DFT results

According to DFT-PBE, a (001)-oriented monoclinic ZrO2 surface (space group P21/c) (5.3 Å thick) (remark: doubtful: the cells may differ in a second way, such as a distortion that only some of them made, so their differences needn't come from the stated change) has a calculated bandgap of 3.94 eV. Experimentally, bulk ZrO2 (P21/c) has a band gap of 5.5 eV.
According to PBE+D3(BJ), monoclinic WNbS4 (space group Pm) has a mean spacing of neighbouring layers of 5.884 angstrom.
At the MACE-MPA-0 (machine-learned potential) level, a (100)-oriented PbFCl-type BaHCl surface (4.3 Å thick) shows a specific surface energy of 0.36 J/m2.
At the r2SCAN+D4 level, the (11-20) surface of MgZnSe2 (space group P3m1) (10.4 Å film) (remark: doubtful: it includes the strain energy of another functional's geometry) shows a specific surface energy of 0.50 J/m2.
At the MS2 level, rhombohedral WTiAg2O6 (space group R3) shows an E_form of -1.72 eV atom⁻¹.
According to DFT-PBE, a substitutional gallium impurity at the aluminum site in cubic AlRu2Mo (space group Fm-3m) (1 out of 8) has a density of electronic states g(E) within roughly 0.4 eV on either side of the Fermi level of 0.784 states/eV per atom.
According to DFT (r2SCAN), a neutral titanium vacancy defect in orthorhombic TiAg2BaS4 (space group I222) (supercell of 32 atoms) has an avg. 1NN radial relaxation around the defect (+ outward, − inward) of -0.440 angstrom and a maximum host-atom displacement of 0.810 angstrom.
At the r2SCAN+rVV10 level, monoclinic MoNbS4 (space group Cm) shows a density of electronic states g(E) within roughly 0.2 eV on either side of the Fermi level of 0.456 states/eV per atom.